Calculated properties

ClFO₆Y₂Zr₂(011̄2) slab [#166]
functional: r2SCAN+rVV10
surface energy σ: 0.94 J/m²

NaSbSe₂ [#227]
functional: r2SCAN+rVV10
ρ: 4.99 g/cm^3
energy relative to the most stable decomposition products: 26 meV atom⁻¹
crystal binding energy relative to isolated atoms: 3.05 eV per atom
lab value: NaSbSe2 (β, NaCl type, high-temperature modification, Fm-3m): density = 4.68 g/cm³ (directly measured, not X-ray density)

PoTe₅Y₄ [#8]
functional: r2SCAN+rVV10
ρ: 5.72 g/cm^3
energy relative to the most stable decomposition products: 1 meV atom⁻¹
crystal binding energy relative to isolated atoms: 4.86 eV per atom

CsCuTe₄W [#82], neutral copper-site vacancy
functional: r2SCAN meta-GGA
change in total cell magnetization due to one vacancy: 0.00 μ_B

InTaSe2 [P-6m2]
functional: r2SCAN meta-GGA
calculated band gap: 0.00 eV

B₂O₆S [#121]
functional: r2SCAN+rVV10
magnetization M: 0.00 μ_B/atom

Al₁₄P₈Te₉ [#4]
functional: r2SCAN meta-GGA
ρ: 3.24 g/cm^3
energy relative to the most stable decomposition products: 41 meV atom⁻¹
crystal binding energy relative to isolated atoms: 3.77 eV per atom

α-BW [#141]
functional: r2SCAN meta-GGA
formation energy: -0.38 eV per atom
lab value: formation enthalpy = -63 kJ/mol (α, tetragonal Bg α-MoB-type, 298 K)

Mg₃Si₂Th₄(110) slab [#38]
functional: r2SCAN meta-GGA
E_vac − EF: 3.48 eV

K₂S₃Sc₆Se₆ [#162]
functional: r2SCAN meta-GGA
bulk modulus: 46 GPa

Al₂Fe₄TiW [#123]
functional: r2SCAN meta-GGA
magnetization M: 0.00 μ_B/atom

Ir₃NiRh₂W₂ [#38]
functional: r2SCAN meta-GGA
average volume per atom: 13.9 A^3/atom

BeZnGe2As4 [Pc], (210) surface
functional: r2SCAN meta-GGA
surface energy σ: 0.69 J/m²

Co₂FeTi(110) slab [#123]
functional: r2SCAN meta-GGA
E_vac − EF: 4.50 eV

KS₄SiY [#4]
functional: PBEsol, at the ground state's structure
Ce(III) 5d level depth below EC (est.): 0.61 eV

Ac₃AsCsSbTe₂(001) slab [#10]
functional: r2SCAN+rVV10
surface energy σ: 0.41 J/m²

Ca3MgSnTe5 [P3m1], interstitial H
functional: r2SCAN+rVV10, against HSE06's band edges
EC − ED: 0.95 eV
acceptor ionization energy ΔEA from the valence band edge: 0.28 eV
depth of the defect's deepest level from the nearer band edge: 0.28 eV
ΔE_form(H_i, q = +1) at the VBM: 1.55 eV

HgN₃₂Si₁₆Zn₁₅ [#1]
functional: r2SCANh
magnetization M: 0.00 μ_B/atom

KAl3As2S2 [I-4m2]
functional: r2SCAN+rVV10
calculated band gap: 2.12 eV

MAX-phase CGaZr₂
functional: r2SCAN meta-GGA
average volume per atom: 17.0 A^3/atom

Ag₉In₄ [#215]
functional: r2SCAN meta-GGA
average volume per atom: 18.8 A^3/atom
lab value: volume = 18.78 Å³/atom (diffraction)

Al₆Cu₃Li₃S₁₄Zn₂ [#21]
functional: HSE06 hybrid DFT
magnetization M: 0.00 μ_B/atom

B₂N₂NiPdSr₂ [#49]
functional: r2SCAN meta-GGA
shear modulus of elasticity: 60 GPa
Young's modulus: 152 GPa

orthorhombic NiO₃Y
functional: r2SCAN meta-GGA
average volume per atom: 10.5 A^3/atom

BaK₂P₄ [#63], no spin
functional: r2SCAN meta-GGA
formation energy: -0.62 eV per atom

CaCdF₆Pb [#156]
functional: G0W0 with spin-orbit coupling
calculated band gap: 6.36 eV

B₆Ba₂CaO₁₂ [#148]
functional: DD-RSH-CAM
calculated Eg (DD-RSH-CAM): 9.21 eV
lab value: optical gap = 6.97 eV (single crystal, UV transmission cutoff)

N₂NaO₂Zr₃(0001) slab [#166]
functional: r2SCAN meta-GGA
E_vac − EF: 2.86 eV

Te₂Th [#189]
functional: r2SCAN+rVV10
magnetization M: 0.00 μ_B/atom

CoGa₂RuY₂ [#26]
functional: r2SCAN meta-GGA
magnetization M: 0.00 μ_B/atom

CaFeO4 [I41/amd]
functional: r2SCAN+U
average volume per atom: 13.6 A^3/atom

Sr2Th3Ge3C [P63/mcm]
functional: r2SCAN meta-GGA
formation energy: -0.68 eV per atom